We ran DFT-LDA on the zinc-blende gallium phosphide(110) surface (space group F-43m) (9.6 Å thick film) and found that its ionization energy is 5.44 eV. When it is measured, the ionisation energy is 5.98 eV (single crystal, (110) face, 1x1 surface).

When the Sr2PbO4-type cadmium stannate(010) surface (14.9 Å thick film) is calculated with PBE+D3(BJ), the ionization energy is 5.86 eV.

We ran GGA-PBE on an oxygen atom occupying a nitrogen lattice site in HfWN<sub>2</sub> (space group P-6m2) (25% O substitution) and found that its lattice constant a is 2.938 Å and its lattice constant c is 6.108 Å.

When a 2D sheet of 3R-molybdenum disulfide (space group R3m) (2-layer-thick film) is calculated with non-SCC DFTB+LJ (tight binding), the hole mass (harmonic mean over directions) is 0.672 m_e.

We ran GGA-PBEsol on the (110) surface of Ni2AgSn (space group Fm-3m) (8.6 Å film) and found that its mean distance to the nearest neighbour is 2.593 Å, its distance between the film's outermost nuclei is 6.996 Å and its shortest distance between two atoms is 2.560 Å.

We ran GGA-PBE on Mg<sub>2</sub>CdZnO<sub>4</sub> (space group P4mm) and found that its hole mass (harmonic mean over directions) is 0.676 m_e.

When the (110) surface of fluorite SrF2 (space group Fm-3m) (12.0 Å film) is calculated with DFT-LDA, the electron affinity is 1.06 eV.

We ran vdW-DF-C09 on palladium diselenide (space group Pa-3) and found that its density of states within about 0.4 eV of the Fermi level is 0.553 states/eV per atom.

We ran optB88-vdW on scandium dodecaboride (space group Fm-3m) (remark: doubtful) and found that its density of states within about 0.4 eV of the Fermi level is 0.081 states/eV per atom.

We ran PBE0@PBE on a (11-20) film of InGaN2 (about 8 Å thick (on the ordered crystal's own axes)) and found that its electron affinity is 4.13 eV.

When a neutral gallium-site vacancy in a sheet of InGa<sub>2</sub>Al<sub>3</sub>Te<sub>6</sub> (supercell size: 36 atoms) is calculated with GGA-PBE (remark: doubtful), the ionization energy is 5.22 eV.

When a 2D sheet of HfSnSe<sub>4</sub> (space group P2/m) (2-layer-thick film) is calculated with r2SCAN+rVV10, the density of states within about 0.2 eV of the Fermi level is 0.172 states/eV per atom.

We ran DFT-LDA on the IrNiSi<sub>2</sub>(100) surface (space group Pmn2<sub>1</sub>) (5.2 Å thick film) and found that its surface energy is 2.51 J/m².

We ran HSE06@PBE on the InGa<sub>2</sub>N<sub>3</sub>(010) surface (space group Imm2) (15.0 Å thick film) and found that its theoretical smallest direct gap is 1.673 eV.

We ran HSE06@PBE on the gallium niobate(010) surface (space group Cmmm) (13.4 Å thick film) and found that its ionization energy is 8.43 eV.

When β-tin is calculated with WC, the density of states within about 0.2 eV of the Fermi level is 0.504 states/eV per atom and the mean Fermi velocity is 12.35 10⁵ m/s.

We ran HSE06@PBE on the 2H-zinc sulfide(11-20) surface (5.8 Å thick film) and found that its ionization energy is 7.07 eV. Measurements on ZnS (phase not stated) find an ionisation energy of 7.5 eV.

When Al<sub>4</sub>TaNb<sub>3</sub>O<sub>16</sub> (space group Immm) is calculated with MACE-MPA-0 (machine-learned potential), the transverse speed of sound in a polycrystal is 4.388 km/s and the elastic Debye temperature is 661.0 K.

When the (111) surface of Al3Co (space group Pm-3m) (4.3 Å film) is calculated with DFT-LDA, the mean distance to the nearest neighbour is 2.536 Å, the distance between the film's outermost nuclei is 2.316 Å and the shortest distance between two atoms is 2.536 Å.

When P substituting for Ge (site 2 of 2) in Ge3Si5 (space group Pmm2) (under +1.5% of biaxial strain in the (001) plane, 1 in 12) is calculated with PET-OMAD-S (machine-learned potential), the substitution energy is 0.15 eV.

When a neutral barium-site vacancy in Ba<sub>2</sub>TiNbO<sub>6</sub> (space group P4/mmm) (supercell size: 30 atoms) is calculated with vdW-DF2, the density of states within about 0.4 eV of the Fermi level is 0.118 states/eV per atom.

When rock-salt lithium iodide is calculated with HSE06@PBE, the theoretical widest gap near the Fermi level is 5.214 eV and the theoretical gap between filled and empty levels is 5.214 eV. As measured, LiI (Fm-3m) has a band gap of 5.9 eV.

When a neutral nitrogen-site vacancy (next to 2 Ge and 1 Si) in Ge<sub>3</sub>Si<sub>3</sub>N<sub>8</sub> (space group R3) (28-atom supercell, referenced to the pure elements) is calculated with MACE-MPA-0 (machine-learned potential), the formation energy is 2.42 eV.

When the (100) surface of MnP-type NiSi (space group Pnma) (13.0 Å film) is calculated with SevenNet-0 (machine-learned potential), the surface energy is 1.68 J/m².

We ran GGA-PBE on the CuInSSe(11-20) surface (space group P3m1) (4.0 Å thick film) and found that its theoretical band gap is 0.97 eV. In the lab, bulk CuInSSe (alloy, I-42d) shows a band gap of 1.2 eV.

We ran r2SCAN+D4 on a 2D sheet of monoclinic indium monoselenide (space group C2/m) (1L nanosheet) and found that its ionization energy is 5.66 eV.

When PtCu2 (space group Immm) is calculated with r²SCAN (remark: doubtful: it includes the strain energy of another functional's geometry), the formation energy is -0.14 eV per atom.

When the quartz-type germanium dioxide(0001) surface (7.6 Å thick film) is calculated with PBE0@PBE, the theoretical band gap is 5.34 eV. Measurements on bulk GeO2 (hexagonal, quartz type, P3121) find a band gap of 6.6 eV.

We ran GFN1-xTB (tight binding) on a neutral silicon-site vacancy (site 7 of 7) in Ge<sub>3</sub>Si<sub>7</sub> (space group Cm) (supercell size: 30 atoms) and found that its theoretical gap between filled and empty levels is 0.000 eV.

We ran HSE on Ti<sub>2</sub>GeO<sub>6</sub> (space group C222) (remark: doubtful: it includes the strain energy of another functional's geometry) and found that its energy of mixing from TiO2 and GeO2 in the P6222 structure is -19.00 meV/atom.

When the (11-20) surface of AlB2-type ZrB2 (space group P6/mmm) (4.7 Å film) is calculated with r²SCAN, the mean distance to the nearest neighbour is 2.010 Å, the distance between the film's outermost nuclei is 3.287 Å and the shortest distance between two atoms is 1.727 Å.

When a 2D sheet of VSn<sub>2</sub>SSe<sub>5</sub> (space group Cm) (1L nanosheet) is calculated with DFT-LDA (remark: doubtful), the work function is 5.79 eV.